Simulation summary

In the lab, PbTe (Fm-3m) shows a band gap of 0.29 eV (bulk). At the GW (G0W0@PBE) level, rock-salt PbTe (Fm-3m) shows a computed band gap of 1.0 eV.
As measured, In0.5Ga0.5N (alloy, wurtzite, P63mc) has a band gap of 1.75 eV (film, 295 K, optical absorption). According to GW (G0W0@PBE), InGaN2 (P3m1) (at 8 GPa) has a computed band gap of 1.1 eV.